DFT results

PtPdAgSb in #216 / HISS+SOC / volume 17.0 Å³ per atom
Cr7Ge in #200 / PBEsol / volume 11.5 Å³ per atom
chalcopyrite AgGaSe2 in #122, uniaxial strain ε = +0.8% along [110] / PET-OMAD-S+D3(BJ) (machine-learned potential) / volume 23.5 Å³ per atom; vs expt.: unstrained AgGaSe2 (I-42d): volume = 24.42 Å³/atom (diffraction)
MgInGa4S8 in #216 / CHGNet 0.3.0 (machine-learned potential) / volume 20.7 Å³ per atom